First-principles data

Task: estimate the DFT-PBEsol result for Sc2GeTe in No. 194 (remark: without LO-TO splitting).
Answer: highest Γ-point phonon frequency 265 1/cm

Task: estimate the DFT-PBEsol result for aluminium(II) oxide in No. 44 (constrained to the GaO lattice) (remark: without LO-TO splitting).
Answer: highest Γ-point phonon frequency 631 1/cm

Q: What does DFT-PBEsol give for IrLa in No. 166 (constrained to the LaCo lattice) (remark: without LO-TO splitting)?
A: The highest Γ-point phonon frequency is 163 1/cm.

Task: estimate the PET-OMat-S (machine-learned potential) result for MoSi2-type AlAu2 in No. 139 (+1.6% axial strain along [110] at fixed cross-section) (remark: without LO-TO splitting).
Answer: highest Γ-point phonon frequency 184 1/cm

Q: What does DFT-PBEsol give for Pd2LaBaP2 in No. 164 (under an applied pressure of 1.5 GPa) (remark: without LO-TO splitting)?
A: The highest Γ-point phonon frequency is 300 1/cm.

Q: What does optPBE-vdW give for InSbS4 in No. 10 (uniaxially strained by -1% along [010]) (remark: without LO-TO splitting)?
A: The highest Γ-point phonon frequency is 325 1/cm.

Task: estimate the DFT-PBEsol result for nitrate of potash in No. 160 (+1% (10-10) biaxial strain) (remark: without LO-TO splitting).
Answer: highest Γ-point phonon frequency 1381 1/cm

Task: estimate the DFT-PBEsol result for Li4Rb2KCsTe4 in No. 107 (+1.5% (001) biaxial strain, out-of-plane dimension fixed) (remark: without LO-TO splitting).
Answer: highest Γ-point phonon frequency 311 1/cm

Task: estimate the DFT-r2SCAN result for RhMo in No. 123 (remark: without LO-TO splitting).
Answer: highest Γ-point phonon frequency 187 1/cm

Task: estimate the DFT-r2SCAN result for Al2NP in No. 156 (under an applied pressure of 4.5 GPa) (remark: without LO-TO splitting).
Answer: highest Γ-point phonon frequency 796 1/cm

Q: What does DFT-HSE06 give for Ga2ZnMgBa in No. 119 (uniaxially strained by +1% along [110]) (remark: without LO-TO splitting)?
A: The highest Γ-point phonon frequency is 225 1/cm.

Q: What does DFT-r2SCAN give for W2SrBa2O9 in No. 166 (under +2.25% shear between [1-100] and [0001]) (remark: without LO-TO splitting)?
A: The highest Γ-point phonon frequency is 885 1/cm.

Task: estimate the DFT-PBEsol result for ScAgZrS4 in Imma (remark: without LO-TO splitting).
Answer: highest Γ-point phonon frequency 367 1/cm

Task: estimate the DFT-PBEsol result for AlGa6AsSb6 in No. 44 (uniaxially strained by +1% along [100]) (remark: without LO-TO splitting).
Answer: highest Γ-point phonon frequency 318 1/cm

Q: What does DFT-PBEsol give for AlIn3ScN5 in No. 160 (remark: without LO-TO splitting)?
A: The highest Γ-point phonon frequency is 723 1/cm.

Task: estimate the PET-OMat-S (machine-learned potential) result for CuCo2Hf in No. 123 (remark: without LO-TO splitting).
Answer: highest Γ-point phonon frequency 238 1/cm

Q: What does r2SCAN+D3(BJ) give for WMo2S2Se4 in Cm (remark: without LO-TO splitting)?
A: The highest Γ-point phonon frequency is 414 1/cm.

Q: What does SevenNet-l3i5 (machine-learned potential) give for MgSr2BaSi2O8 in No. 164 (constrained to the BaCa2MgSi2O8 lattice) (remark: without LO-TO splitting)?
A: The highest Γ-point phonon frequency is 1012 1/cm.

Q: What does PET-OMat-S (machine-learned potential) give for Ga3InSbAs3 in No. 6 (remark: without LO-TO splitting)?
A: The highest Γ-point phonon frequency is 230 1/cm.

Q: What does HISS give for AlGa2ZnCa in No. 119 (remark: without LO-TO splitting)?
A: The highest Γ-point phonon frequency is 280 1/cm.

Q: What does DFT-r2SCAN give for Ga2InBSb4 in No. 6 (remark: without LO-TO splitting)?
A: The highest Γ-point phonon frequency is 484 1/cm.

Task: estimate the DFT-PBEsol result for Cu2SiS3 in No. 36 (remark: without LO-TO splitting).
Answer: highest Γ-point phonon frequency 542 1/cm

Q: What does DFT-PBEsol give for wurtzite magnesium telluride (under +1.5% shear between [11-20] and [1-100]) (remark: without LO-TO splitting)?
A: The highest Γ-point phonon frequency is 260 1/cm.

Q: What does PET-OMAD-S (machine-learned potential) give for lithium niobate-type magnesium titanium trioxide (remark: without LO-TO splitting)?
A: The highest Γ-point phonon frequency is 772 1/cm.
In experiments on MgTiO3 (R-3), the highest zone-centre phonon is 714 cm⁻¹ (powder, 293 K, Raman spectroscopy).